orthorhombic MgCdZn2O4 in Amm2, no. 38, (001) in-plane biaxial strain of +1.2% / MACE-MPA-0+D3(BJ) (machine-learned potential) / atomic volume 13.9 Å3/atom
cubic Sr2ZnReO6 in Fm-3m, no. 225 / DFT (PBE) / atomic volume 12.9 Å3/atom; vs measured: Sr2ZnReO6 (I4/m): volume = 12.46 Å³/atom (diffraction)
trigonal GeSi2 in P3m1, no. 156, -1% [0001] uniaxial strain / Tersoff (force field) / atomic volume 20.7 Å3/atom
InSc2AlN4 in I-4m2 / DFT (PBE) / atomic volume 11.2 Å3/atom